First-principles data

| formula | symmetry | system | experimental value | method | average volume per atom [Å^3/atom] |
|---|---|---|---|---|---|
| W2IrRu | Cmmm | - | - | BLYP | 15.7 |
| tetragonal AlCd2CuS4 | No. 82 | - | - | HSE06 | 21.8 |
| monoclinic GaInSTe2 | No. 9 | ε_biax = -0.5% in the (001) plane | - | LDA | 29.2 |
| monoclinic Cu4GeS6Sn | No. 8 | ε_biax = +3% in the (100) plane | - | r2SCAN | 19.9 |
| BaZnAl3 | I-4m2 | - | - | optB86b-vdW | 22.9 |
| rhombohedral ordered HgS0.25Se0.75 | No. 160 | - | - | PET-MAD-S 1.6 (machine-learned potential) | 28.9 |
| trigonal Al2Fe7 | No. 164 | ε_biax = +1.2% in the (0001) plane | - | EAM (force field) | 12.6 |
| monoclinic Ba2GeTe4 | No. 11 | - | - | PBEsol | 36.5 |
| orthorhombic CoIrMoW | No. 47 | - | - | r2SCAN | 13.9 |
| CdAg2TiS4 | I-4 | - | - | MACE-MPA-0 (machine-learned potential) | 24.3 |
| fluorite-type CrO2 | No. 225 | - | CrO2 (P42/mnm): volume = 9.50 Å³/atom (diffraction) | PBEsol | 8.4 |
| orthorhombic TiW3 | No. 71 | - | - | r²SCAN+rVV10 | 15.7 |
| tetragonal AlCuZn2 | No. 119 | - | - | r²SCAN+SOC | 13.7 |
| Cd2GeSe4 | I-42m | - | - | LDA | 26.6 |
| orthorhombic ordered Ba0.75Sr0.25 | No. 25 | - | - | HSE06 | 65.3 |
| Au5Sn | R32 | at 15 GPa | Au5Sn (R32) at ambient pressure: volume = 17.88 Å³/atom (diffraction) | r²SCAN+rVV10 | 16.6 |